Simulation summary

TiZrVSi6 in P2 by PET-OMat-S (machine-learned potential) -> volume 14.6 Å3/atom
In2Ga3Sb5 in C2 by r2SCAN+SOC -> volume 31.3 Å3/atom
alpha-SnO in P4/nmm, -1.6% biaxial strain in the (001) plane by revPBE+D3(BJ) -> volume 17.2 Å3/atom; vs experiment: unstrained SnO (P4/nmm): volume = 17.46 Å³/atom (diffraction)
orthorhombic titanium orthosilicate in Cmmm, orthorhombic, -0.75% biaxial strain in the (010) plane by PBE -> volume 9.3 Å3/atom
Sn3SiGe4 in P-43m by PBEsol -> volume 26.5 Å3/atom
hexagonal InGaO3 in P63/mmc, hexagonal, -1.6% biaxial strain in the (0001) plane by PET-MAD-S 1.6 (machine-learned potential) -> volume 11.3 Å3/atom; vs experiment: unstrained InGaO3 (P63/mmc): volume = 11.42 Å³/atom (diffraction)
orthorhombic ordered InP0.25As0.75 in Pmm2, orthorhombic, +1.2% biaxial strain in the (001) plane by PET-OMat-S (machine-learned potential) -> volume 29.2 Å3/atom
trigonal LN by PBE -> volume 10.9 Å3/atom; vs experiment: volume = 10.62 Å³/atom (diffraction)
trigonal SnReS2Se2 in P3m1, trigonal, -3% uniaxial strain along [11-20] by PBE+D3(BJ) -> volume 20.8 Å3/atom
tetragonal LiAl3 in I4/mmm, tetragonal by r2SCAN -> volume 16.0 Å3/atom
β-iron monoboride by MACE-MPA-0 (machine-learned potential) -> volume 8.4 Å3/atom; vs experiment: volume = 8.23 Å³/atom (300 K, diffraction)
KSrNb2O6 in P4/mmm by PBE -> volume 13.2 Å3/atom
tetragonal Mn2AuIn in P4/mmm, tetragonal, +2% biaxial strain in the (110) plane by PBE -> volume 17.8 Å3/atom
rhombohedral Li2ZrTeO6 in R3, rhombohedral by revTPSS -> volume 10.8 Å3/atom; vs experiment: volume = 10.70 Å³/atom (diffraction)
PtSi in Pm-3m by PBEsol -> volume 14.2 Å3/atom; vs experiment: PtSi (Pnma): volume = 14.79 Å³/atom (diffraction)
monoclinic WMoS3Se in Cm, monoclinic, -0.75% biaxial strain in the (100) plane by SevenNet-0+D3(BJ) (machine-learned potential) -> volume 17.6 Å3/atom